Y2Mo3O12 (Pba2): calculated and measured properties

Volume
- calculated, DFT-HSE06: 16.86 Å³/atom
- calculated, r2SCAN+U: 16.66 Å³/atom
- calculated, r2SCANh: 16.56 Å³/atom
- calculated, DFT-r2SCAN: 16.65 Å³/atom
- measured: 16.54 Å³/atom (293 K, diffraction)